Calculated properties

La3HfAs5 (space group P63/mcm), no spin
functional: r2SCAN
volume: 24 Å³ per atom

Zn2BaF6 (space group P63/mcm, hexagonal)
functional: r2SCAN
density: 4.57 g/cm³
energy above competing phases: 22 meV/atom
cohesive energy: 4.26 eV/atom

Cs3As7 (space group P21/m, monoclinic)
functional: r2SCAN+rVV10
volume: 38 Å³ per atom
observed: Cs3As7 (Pbca): volume = 36.98 Å³/atom (diffraction)

Fe3VTa2Sb3 (space group Imm2, orthorhombic)
functional: HSE06
calculated least direct gap: 1.85 eV

CrCsF3 (space group P3121, trigonal)
functional: r2SCAN+rVV10
calculated band gap: 1.2 eV

CuCs5Se3 (space group Pmm2, orthorhombic)
functional: PBE
net moment: 0.0 μB per atom

Al4NiYGe2 (space group R-3m, rhombohedral)
functional: r2SCAN
volume: 18 Å³ per atom

AuAg2Cs3 (space group Immm, orthorhombic)
functional: PBE
net moment: 0.0 μB per atom

Cs2KMnF6 (space group I4/mmm)
functional: r2SCAN+U+rVV10
energy of formation: -3.0 eV per atom

W3K2O9 (space group P4/mmm, tetragonal)
functional: r2SCAN
energy of formation: -2.3 eV per atom

Sn5Li2 (space group P4/mbm, tetragonal)
functional: r2SCAN
net moment: 0.0 μB per atom

V2SiC (space group P63/mmc, hexagonal)
functional: r2SCAN
volume: 11 Å³ per atom

BeLi6SiH4 (space group I4/mmm, tetragonal)
functional: r2SCAN
net moment: 0.0 μB per atom

Ag5PS4Cl2 (space group Amm2, orthorhombic)
functional: r2SCAN
bulk modulus: 50 GPa

Li2MgSn (space group Fm-3m)
functional: r2SCAN
calculated band gap: 0.0 eV

GdKTe4 (space group P4/nbm, tetragonal)
functional: r2SCAN+rVV10
volume: 34 Å³ per atom
observed: volume = 33.85 Å³/atom (diffraction)